First-principles data

a monoclinic intermetallic Sr2AuIn3(010) slab (Cm, #8) (4.9 Å slab) was studied in r2SCAN meta-GGA, where its average nearest-neighbor distance equals 2.945 Å, its slab thickness between the outermost nuclei equals 2.825 Å and its shortest interatomic distance equals 2.765 Å.
Within DFT-LDA, Ti substituting for V in scheelite-type YVO4 (I41/a) (1 in 4) is found to have a total spin magnetic moment of the cell of 0.977 μB and a max. atomic spin moment m_s of 0.137 μB.
HfSi2 (P6222) was studied in MS-B86bl, where its average DOS within approximately ±0.2 eV of the Fermi level equals 0.349 states/eV per atom.
Within r2SCAN meta-GGA, orthorhombic intermetallic Pd10Au2InBi3 (Pmmm, #47) is found to have a mixing enthalpy with respect to I4/mmm Pd5AuIn2 and I4/mmm Pd5AuBi2 of -10.39 meV per atom.
Within DD-RSH-CAM, Cu substituting for S (site 1 of 3) in ZrS3 (P21/m) (1 in 24) (remark: doubtful) is found to have a theoretical largest E_g near the Fermi energy of 1.160 eV and a total spin magnetic moment of the cell of 1 μB. Experiment gives undoped ZrS3 (P21/m) a band gap of 1.91 eV.
Within r2SCAN meta-GGA, a tetragonal intermetallic Zr3Mn2Au(110) slab (P4/mmm, #123) (8.9 Å slab) (remark: doubtful) is found to have a surface energy σ of 1.04 J m⁻².
tetragonal intermetallic HfTaNb (I4mm, #107) was studied in PET-MAD-S 1.6 (machine-learned potential), where its formation enthalpy equals 0.03 eV/atom.
Na(Zr) (next to 12 Al and 4 Zr) in rhombohedral intermetallic YZr3Al8 (R3m, #160) (site fraction 1/12) was studied in DFT (PBEsol), where its average DOS within approximately ±0.4 eV of the Fermi level equals 0.427 states/eV per atom.
AlInSb2 (Amm2) was studied in DFT (PBEsol), where its average volume per atom equals 25.1 Å³/atom.
a double perovskite Sr2InNbO6(010) slab (P21/c, #14) (11.5 Å slab) was studied in r²SCAN+D3(BJ)-ATM, where its theoretical E_g equals 3.18 eV.
monoclinic intermetallic Ta2TiNb3Pt2 (C2, #5) was studied in DFT-LDA (remark: doubtful: it includes the strain energy of another functional's geometry), where its mixing enthalpy with respect to R32 Ta3Nb3Pt2 and R32 Ti3Nb3Pt2 equals -9.861 meV per atom.
Within SOGGA, tetragonal intermetallic Ta5VNi2 (P-4m2, #115) is found to have an average DOS within approximately ±0.4 eV of the Fermi level of 1.073 states/eV per atom and a mixing enthalpy with respect to Pm-3n Ta3Ni and Pm-3n V3Ni of 23.17 meV per atom.
W(Ga) in rhombohedral InGaZnO4 (indium gallium zinc oxide) (R3m, #160) (site fraction 1/4) was studied in GAM (remark: doubtful: the moment doesn't fit the electron count, so bands are partly filled on this k-mesh), where its total spin magnetic moment of the cell equals 2.08 μB and its max. atomic spin moment m_s equals 1.541 μB.
Neutral Vac(V) in rhombohedral V3N2 (vanadium nitride) (R-3c, #167) (40-atom supercell, V-rich conditions) was studied in BEEF-vdW (remark: doubtful: it includes the strain energy of another functional's geometry), where its energy of formation equals 1.85 eV.
A neutral Al vacancy (10-fold site) in Y3Co2Al9 (Immm) (28-atom cell) was studied in r2SCAN meta-GGA, where its mean radial shift ⟨Δr⟩ of the defect's first neighbours (negative if inward) equals -0.048 Å and its maximum host-atom displacement equals 0.386 Å.
Within OFR2, a hcp Ca(0001) slab (9.6 Å slab) (remark: doubtful) is found to have an average DOS within approximately ±0.2 eV of the Fermi level of 1.490 states/eV per atom.
Within DFT (PBEsol), tetragonal intermetallic MnPt4Ni4 (I4/mmm, #139) is found to have an average DOS within approximately ±0.4 eV of the Fermi level of 1.313 states/eV per atom, a spin polarization P close to the Fermi level of -19.20 % and a max. atomic spin moment m_s of 3.221 μB.
Within r2SCAN meta-GGA, Sc(Y) in monoclinic intermetallic LaY2Ni4Zn2 (C2/m, #12) (site fraction 1/8) is found to have a substitution energy E_sub of 0.02 eV.
monoclinic intermetallic Nb8ReWMo2 (C2/m, #12) was studied in v2-sregTM, where its average DOS within approximately ±0.4 eV of the Fermi level equals 0.785 states/eV per atom.
Within MS-B86bl, a monoclinic Y2Mo2Ge2C(100) slab (C2/m, #12) (13.7 Å slab) is found to have an E_vac − E_F of 3.30 eV.
Within DFT-LDA, the (010) surface of Pu2Pt (Pnma) (8.2 Å film) is found to have a surface energy σ of 1.34 J m⁻².
cubic Co3AuN (cobalt gold nitride) (Pm-3m, #221) was studied in HSE06 hybrid DFT, where its magnetic moment equals 1.10 μ_B/atom.
Within DD-r²SCANH, orthorhombic MgY2S4 (magnesium yttrium sulfide) (Cmc21, #36) is found to have a theoretical largest E_g near the Fermi energy of 2.588 eV and a theoretical E_gap (HOMO-LUMO) of 2.588 eV. Experiment gives MgY2S4 (phase not stated) a band gap of 2.38 eV (monoclinic).
Within DFT (PBEsol), neutral V(Sc) in trigonal Sc3Pd2Al3Si (scandium palladium aluminum silicide) (P31m, #157) (54-atom supercell, referenced to the pure elements) is found to have an energy of formation of 2.89 eV.